First-principles data

[DFT (r2SCAN)] zinc beryllium selenide ZnBe₃Se₄ in I4̄2m: cell volume per atom = 18.5 A^3/atom
[hybrid DFT (HSE06)] chalcopyrite CuGaS2 in I-42d: heat of formation = -0.73 eV per atom
[diffusion Monte Carlo on cohesion (with LDA's fixed nodes)] CCaN₂ in R3̄m: DMC cohesive energy = 5.77 eV per atom
[r2SCAN+U] lithium titanium oxide Li₄Ti₉O₂₀ in I4₁/a: cell volume per atom = 11.1 A^3/atom
[DFT (r2SCAN)] intermetallic Cu₂ZrIn in Fm3̄m: density = 8.50 g/cm³, ΔE vs. competing phases = -27 meV/atom, cohesive energy (E_coh) = 4.25 eV per atom, density of states at the Fermi level = 0.32 per eV per atom
[a photovoltaic cell's simulation (drift-diffusion, with HSE06's gap and AMSET on r2SCAN's bands)] SiTe in Cmc2₁: laser power converter efficiency at a wavelength of 520 nm = 16.0 %, J–V curve fill factor at a laser wavelength of 520 nm = 74 %, short-circuit current density Jsc normalized to laser irradiance at 520 nm = 405 mA/W, open-circuit photovoltage under laser excitation at 520 nm = 0.53 V
[hybrid DFT (HSE06)] silver aluminum tin telluride AgAlSnTe₄ in I4̄: computed bandgap = 1.21 eV
[hybrid DFT (HSE06)] F₂Sr₂Te in I4/mmm: computed smallest direct gap = 3.49 eV
[DFT (r2SCAN)] sodium tin oxide Na₄SnO₃ in Cc, (010)-oriented surface: specific surface energy = 0.55 J m⁻²
[DFT (r2SCAN)] gallium hafnium nitride GaHf₃N₂ in P6̄m2: magnetic moment per atom = 0.00 Bohr magnetons per atom
[DFT (r2SCAN)] Mg4HgS5 in R3m: shear modulus = 19 GPa, elastic modulus = 52 GPa
[DFT (r2SCAN)] intermetallic VPt₈ in I4/mmm, (110)-oriented surface: electron work function = 5.44 eV
[r2SCAN+rVV10] ordered ZnTe₀.₂Se₀.₈ in I4̄: magnetic moment per atom = 0.00 Bohr magnetons per atom
[hybrid DFT (HSE06)] nickel oxide Ni₅O₈ in R3̄m: computed bandgap = 2.07 eV
[DFT (r2SCAN)] tin tungsten oxide SnWO₄ in Pnna: shear modulus = 43.7 GPa, elastic modulus = 111 GPa
[r2SCAN+rVV10] LaGaSe2 in R-3m: heat of formation = -1.43 eV per atom
[DFT (r2SCAN)] zinc hafnium nitride ZnHfN₂ in P3m1, (101̄2)-oriented surface: specific surface energy = 1.52 J m⁻²
[DFT (r2SCAN)] titanium molybdenum boride TiMoB in Cmcm: shear modulus = 131 GPa, elastic modulus = 331 GPa
[DFT (r2SCAN)] NbGaGe in Fdd2, (110) surface: electron work function = 4.42 eV
[r2SCAN+rVV10] BBaNaS₃ in P2₁/c, (001)-oriented surface: ionization energy = 4.80 eV
[DFT (r2SCAN)] Cs6OCl4 in R-3c: Debye-averaged speed of sound = 1.58 km/s, maximum speed of sound in any direction = 2.71 km/s, min. single-crystal sound speed (all directions) = 1.31 km/s, polycrystalline specific acoustic impedance ρv_L = 9.2 MRayl, amorphous limit of the lattice thermal conductivity at 300 K from the Cahill model = 0.25 W/m·K
[hybrid DFT (HSE06)] Cd4MnTe5 in I-4: computed smallest direct gap = 1.93 eV, bandgap calculated with spin–orbit coupling (SOC) = 1.71 eV [experiment: Cd4MnTe5 (alloy, F-43m): band gap = 1.72 eV (UV-visible-NIR absorption edge)]
[r2SCAN+U] CaV3O7 in Pnma: heat of formation = -2.72 eV per atom
[DFT (r2SCAN)] Ca₂GdO₆Ta double perovskite (remark: the magnetic order is undecided): max. atomic moment = 6.84 Bohr magnetons, saturation magnetization = 0.61 T, E(lowest non-FM order) − E(FM) = 0.0 meV per magnetic atom